First-principles data

Within r2SCAN meta-GGA, As4BeCdGe2 (space group I-4) is found to have a pressure coefficient of the highest-frequency mode of 11.4 cm-1/GPa, a Gruneisen parameter of the highest phonon mode of 1.65, a minimum phonon Gruneisen parameter with a low-frequency cutoff of 50 cm-1 of -1.0 and a modulus of volume elasticity of 68 GPa.
Within r2SCAN+U, MgSnVF6 (space group P-31c) is found to have a pressure coefficient of the highest-frequency mode of 5.9 cm-1/GPa, a Gruneisen parameter of the highest phonon mode of 0.81, a minimum phonon Gruneisen parameter with a low-frequency cutoff of 50 cm-1 of -9.6 and a modulus of volume elasticity of 71 GPa.
Within r2SCAN meta-GGA, Ti3O (space group P312) is found to have a pressure coefficient of the highest-frequency mode of 5.1 cm-1/GPa, a Gruneisen parameter of the highest phonon mode of 1.72, a minimum phonon Gruneisen parameter with a low-frequency cutoff of 50 cm-1 of 0.5 and a modulus of volume elasticity of 166 GPa.
Within r2SCAN meta-GGA, YCoAl2 (space group Cmcm) is found to have a pressure coefficient of the highest-frequency mode of 3.7 cm-1/GPa, a Gruneisen parameter of the highest phonon mode of 0.97, a minimum phonon Gruneisen parameter with a low-frequency cutoff of 50 cm-1 of 0.45 and a modulus of volume elasticity of 93 GPa.
Sc3N2 (space group P-3m1) was studied in r2SCAN meta-GGA, where its pressure coefficient of the highest-frequency mode equals 4.1 cm-1/GPa, its Gruneisen parameter of the highest phonon mode equals 0.98, its minimum phonon Gruneisen parameter with a low-frequency cutoff of 50 cm-1 equals 0.72 and its modulus of volume elasticity equals 128 GPa.
Within r2SCAN+U, brownmillerite-type Ca2Cr2O5 is found to have a pressure coefficient of the highest-frequency mode of 7.8 cm-1/GPa, a Gruneisen parameter of the highest phonon mode of 1.35, a minimum phonon Gruneisen parameter with a low-frequency cutoff of 50 cm-1 of 0.3 and a modulus of volume elasticity of 139 GPa.
BaC2MgO6 (space group R-3c) was studied in r2SCAN meta-GGA, where its pressure coefficient of the highest-frequency mode equals 8.4 cm-1/GPa, its Gruneisen parameter of the highest phonon mode equals 0.39 and its modulus of volume elasticity equals 68 GPa. In the lab, it shows a bulk modulus of 66.2 GPa (single crystal, single-crystal X-ray diffraction in a diamond-anvil cell).
GeHfO4 (space group I41/a) was studied in r2SCAN meta-GGA, where its pressure coefficient of the highest-frequency mode equals 4.0 cm-1/GPa, its Gruneisen parameter of the highest phonon mode equals 1.16, its minimum phonon Gruneisen parameter with a low-frequency cutoff of 50 cm-1 equals -0.33 and its modulus of volume elasticity equals 236 GPa. Measurements on GeHfO4 (I41/a) find a bulk modulus of 242 GPa.
Within r2SCAN meta-GGA, palladium platinum fluoride (PdPtF6) (space group R-3) is found to have a pressure coefficient of the highest-frequency mode of 4.2 cm-1/GPa, a Gruneisen parameter of the highest phonon mode of 0.31, a minimum phonon Gruneisen parameter with a low-frequency cutoff of 50 cm-1 of 0.19 and a modulus of volume elasticity of 41 GPa.
As4CdIn2Si (space group I-42m) was studied in r2SCAN+rVV10, where its pressure coefficient of the highest-frequency mode equals 7.9 cm-1/GPa, its Gruneisen parameter of the highest phonon mode equals 1.36, its minimum phonon Gruneisen parameter with a low-frequency cutoff of 50 cm-1 equals -0.3 and its modulus of volume elasticity equals 65 GPa.
Within r2SCAN meta-GGA, CNZr2 (space group P4/mmm) is found to have a pressure coefficient of the highest-frequency mode of 3.3 cm-1/GPa, a Gruneisen parameter of the highest phonon mode of 1.59, a minimum phonon Gruneisen parameter with a low-frequency cutoff of 50 cm-1 of 1.44 and a modulus of volume elasticity of 248 GPa.
Zn4P6ON12 (space group I-43m) was studied in r2SCAN meta-GGA, where its pressure coefficient of the highest-frequency mode equals 4.5 cm-1/GPa, its Gruneisen parameter of the highest phonon mode equals 0.68, its minimum phonon Gruneisen parameter with a low-frequency cutoff of 50 cm-1 equals -0.24 and its modulus of volume elasticity equals 169 GPa.
Within r2SCAN meta-GGA, HfSSi (space group P4/nmm) is found to have a pressure coefficient of the highest-frequency mode of 5.4 cm-1/GPa, a Gruneisen parameter of the highest phonon mode of 2.10, a minimum phonon Gruneisen parameter with a low-frequency cutoff of 50 cm-1 of 0.81 and a modulus of volume elasticity of 140 GPa.
Within r2SCAN meta-GGA, InTaO3 (space group C2/m) is found to have a pressure coefficient of the highest-frequency mode of 5.1 cm-1/GPa, a Gruneisen parameter of the highest phonon mode of 0.13, a minimum phonon Gruneisen parameter with a low-frequency cutoff of 50 cm-1 of -0.91 and a modulus of volume elasticity of 24 GPa.
monoclinic AlNbO4 (space group C2/m) was studied in r2SCAN meta-GGA, where its pressure coefficient of the highest-frequency mode equals 5.4 cm-1/GPa, its Gruneisen parameter of the highest phonon mode equals 1.12, its minimum phonon Gruneisen parameter with a low-frequency cutoff of 50 cm-1 equals -0.95 and its modulus of volume elasticity equals 193 GPa.
Within r2SCAN+rVV10, InSiTe3 (space group P-31m) is found to have a pressure coefficient of the highest-frequency mode of 5.9 cm-1/GPa, a Gruneisen parameter of the highest phonon mode of 0.28, a minimum phonon Gruneisen parameter with a low-frequency cutoff of 50 cm-1 of -0.3 and a modulus of volume elasticity of 23 GPa.
Within r2SCAN meta-GGA, ordered In0.5Al0.5N (space group Pna21) is found to have a pressure coefficient of the highest-frequency mode of 5.5 cm-1/GPa, a Gruneisen parameter of the highest phonon mode of 1.31, a minimum phonon Gruneisen parameter with a low-frequency cutoff of 50 cm-1 of -0.4 and a modulus of volume elasticity of 174 GPa.
Within r2SCAN meta-GGA, strontium bismuth oxide (Sr2Bi2O5) (space group Pnma) is found to have a pressure coefficient of the highest-frequency mode of 5.2 cm-1/GPa, a Gruneisen parameter of the highest phonon mode of 0.37, a minimum phonon Gruneisen parameter with a low-frequency cutoff of 50 cm-1 of -0.8 and a modulus of volume elasticity of 46 GPa.
Within r2SCAN meta-GGA, C14 Ru2Sc is found to have a pressure coefficient of the highest-frequency mode of 3.4 cm-1/GPa, a Gruneisen parameter of the highest phonon mode of 2.32, a minimum phonon Gruneisen parameter with a low-frequency cutoff of 50 cm-1 of -0.5 and a modulus of volume elasticity of 205 GPa.
Within r2SCAN+rVV10, copper tin telluride (Cu2SnTe3) (space group Imm2) is found to have a pressure coefficient of the highest-frequency mode of 5.3 cm-1/GPa, a Gruneisen parameter of the highest phonon mode of 1.53, a minimum phonon Gruneisen parameter with a low-frequency cutoff of 50 cm-1 of -1.2 and a modulus of volume elasticity of 55 GPa.
Within r2SCAN meta-GGA, rammelsbergite (NiAs2) (space group Pnnm) is found to have a pressure coefficient of the highest-frequency mode of 4.5 cm-1/GPa, a Gruneisen parameter of the highest phonon mode of 1.90, a minimum phonon Gruneisen parameter with a low-frequency cutoff of 50 cm-1 of 0.5 and a modulus of volume elasticity of 124 GPa.
Within r2SCAN+rVV10, mercury beryllium selenide (Hg4BeSe5) (space group I-4) is found to have a pressure coefficient of the highest-frequency mode of 15.8 cm-1/GPa, a Gruneisen parameter of the highest phonon mode of 2.02, a minimum phonon Gruneisen parameter with a low-frequency cutoff of 50 cm-1 of 0.5 and a modulus of volume elasticity of 58 GPa.
barium calcium tungsten oxide (Ba2CaWO6) (space group I4/m) was studied in r2SCAN meta-GGA, where its pressure coefficient of the highest-frequency mode equals 6.3 cm-1/GPa, its Gruneisen parameter of the highest phonon mode equals 0.94, its minimum phonon Gruneisen parameter with a low-frequency cutoff of 50 cm-1 equals 0.35 and its modulus of volume elasticity equals 124 GPa.
Within r2SCAN meta-GGA, wurtzite GaN (space group P63mc) is found to have a pressure coefficient of the highest-frequency mode of 4.5 cm-1/GPa, a Gruneisen parameter of the highest phonon mode of 1.27, a minimum phonon Gruneisen parameter with a low-frequency cutoff of 50 cm-1 of -0.3 and a modulus of volume elasticity of 197 GPa. As measured, it has a bulk modulus of 195 GPa (wurtzite).